{"compound": "Li8InO6", "space_group": "R-3", "method": "r2SCAN", "magnetization M [μB/atom]": 0.07}
{"compound": "N9 Zr8(0001) surface", "space_group": "P3̄m1", "method": "r2SCAN", "remark": "on (0001), O next to Zr, H to N", "H₂O dissociated-state energy with the fragments next to each other (r2SCAN meta-GGA) [eV]": -1.22}
{"compound": "Ge3As2Te6", "space_group": "Cm", "method": "rev-vdW-DF2", "enthalpy of formation [eV per atom]": -0.04}
{"compound": "Ba1 K12 S25 Sb1 Y13", "space_group": "R3", "method": "r2SCAN", "calculated energy gap [eV]": 1.54}
{"compound": "RbCrTe2", "space_group": "R-3m", "method": "r2SCANh", "remark": "the magnetic order is undecided", "maximum on-site magnetic moment [Bohr magnetons]": 3.37, "spontaneous magnetization [T]": 0.28, "lowest energy among non-FM spin configurations, referenced to FM [meV per magnetic atom]": 0.0}
{"compound": "TbY2Au2As4", "space_group": "C2/m", "system": "neutral Tb vacancy", "method": "r2SCAN", "remark": "4f moments left out", "total magnetic moment change ΔM upon vacancy formation [Bohr magnetons]": 0.00}
{"compound": "Al1 As4 K4 Nb1", "space_group": "I222", "method": "HSE06", "calculated direct band gap [eV]": 1.23, "bandgap calculated with spin–orbit coupling (SOC) [eV]": 1.22}
{"compound": "CoZnGa", "space_group": "P4/nmm", "method": "r2SCAN", "G-modulus [GPa]": 48.4, "elastic modulus (E) [GPa]": 130}
{"compound": "Ge53 Y27", "space_group": "C2", "method": "LDA", "magnetization M [μB/atom]": 0.00}
{"compound": "Hg1 K2 O4 Si1(101) surface", "space_group": "I4̄", "method": "r2SCAN", "remark": "perhaps lowered by a distortion", "specific surface energy [J m⁻²]": 0.45}
{"compound": "lead aluminate", "space_group": "Ama2", "method": "G0W0 from r2SCAN (with r2SCAN's spin-orbit coupling added)", "calculated minimum direct band gap (G0W0+SOC) [eV]": 5.68, "calculated minimum direct gap minus fundamental gap from G0W0 with spin-orbit coupling [eV]": 0.09}
{"compound": "Gd1 Ge1 K1 Ru3 Si2", "space_group": "P4/nmm", "method": "r2SCAN", "remark": "the magnetic order is undecided", "maximum on-site magnetic moment [Bohr magnetons]": 7.06, "spontaneous magnetization [T]": 0.47, "spin polarization ratio at the Fermi energy (absolute value) [%]": 19, "lowest energy among non-FM spin configurations, referenced to FM [meV per magnetic atom]": 2.3}
{"compound": "La1 Sb1 Te1(001) surface", "space_group": "P4/nmm", "method": "r2SCAN+D4", "electron work function [eV]": 5.42}
{"compound": "Ni7 Sn6 Zr6(112̄0) surface", "space_group": "P3m1", "system": "no spin", "method": "r2SCAN", "electron work function [eV]": 4.12}
{"compound": "Ga1 S5 Sc4", "space_group": "R3̄m", "method": "r2SCAN", "enthalpy of formation [eV per atom]": -1.83}
{"compound": "Ga1 Sb1 Se1", "space_group": "Pbam", "method": "HSE06", "calculated direct band gap [eV]": 1.77, "bandgap calculated with spin–orbit coupling (SOC) [eV]": 1.61}
{"compound": "ordered In₀.₅Ga₀.₅N(100) surface", "space_group": "P4̄m2", "method": "r2SCAN", "specific surface energy [J m⁻²]": 1.74}
{"compound": "In2 O9 Si4", "space_group": "P6₃/m", "method": "r2SCAN", "magnetization M [μB/atom]": 0.00}
{"compound": "Y2SiO4S", "space_group": "Pbcm", "method": "HSE06", "calculated direct band gap [eV]": 3.73}
{"compound": "Cr1 Ru6 Te1 V4", "space_group": "I4/mmm", "method": "r2SCAN", "density ρ [g/cm³]": 8.75, "energy above the convex hull of competing phases [meV atom⁻¹]": 100, "cohesive energy per atom [eV per atom]": 5.40, "Fermi-level density of states [per eV per atom]": 0.73}
{"compound": "Fe4 Ni5 Pt3", "space_group": "Cmm2", "method": "r2SCAN", "maximum on-site magnetic moment [Bohr magnetons]": 3.21, "spontaneous magnetization [T]": 1.31, "spin polarization ratio at the Fermi energy (absolute value) [%]": 46, "lowest energy among non-FM spin configurations, referenced to FM [meV per magnetic atom]": 60}
{"compound": "LiGdCu8Sb6F48", "space_group": "Fm-3m", "method": "r2SCAN", "remark": "the magnetic order is undecided", "magnetization M [μB/atom]": 0.20}
{"compound": "ordered W₁.₅Mo₀.₅S₇", "space_group": "P3m1", "method": "r2SCAN+rVV10", "magnetization M [μB/atom]": 0.00}
{"compound": "MgGeTeO6", "space_group": "P-31c", "method": "r2SCAN+rVV10, averaged at 300 K", "mean hole effective mass mh* [m_0]": 5.15}
{"compound": "Ce1 O4 Th1", "space_group": "Fd3̄m", "method": "r2SCAN", "G-modulus [GPa]": 85, "elastic modulus (E) [GPa]": 222}
{"compound": "tetragonal TlInSe2", "space_group": "I4/mcm", "method": "HSE06", "calculated energy gap [eV]": 1.21, "observed": "band gap = 1.18 eV (300 K, optical absorption edge)"}
{"compound": "Cu1 La1 Sb2", "space_group": "P4/nmm", "method": "r2SCAN+rVV10", "cell volume per atom [A^3/atom]": 24.7}
{"compound": "TlNi2GeO3(AsO4)", "space_group": "R-3", "method": "r2SCAN+U+rVV10", "maximum on-site magnetic moment [Bohr magnetons]": 1.72, "spontaneous magnetization [T]": 0.00, "lowest energy among non-FM spin configurations, referenced to FM [meV per magnetic atom]": -2}
{"compound": "Cs1 Ga1 Sb4 Se12 Si2", "space_group": "I4̄2d", "method": "derived from HSE06, and from the study of doping limits (r2SCAN+rVV10, against HSE06's band edges)", "energy difference between the n-type and p-type doping limits [eV]": 0.42}
{"compound": "Be1 Er2 Pd6", "space_group": "Fm3̄m", "method": "r2SCAN", "G-modulus [GPa]": 35, "elastic modulus (E) [GPa]": 99}
{"compound": "hexagonal YGaO₃", "space_group": "P6₃cm", "method": "r2SCAN+rVV10", "magnetization M [μB/atom]": 0.00}
{"compound": "Ca2 Ge1 Sn1 Te4", "space_group": "R3̄m", "system": "hydrogen at an interstitial site (Hᵢ)", "method": "the study of a defect (r2SCAN, against HSE06's band edges)", "defect formation energy at mid-gap under the most favorable growth conditions [eV]": 1.29}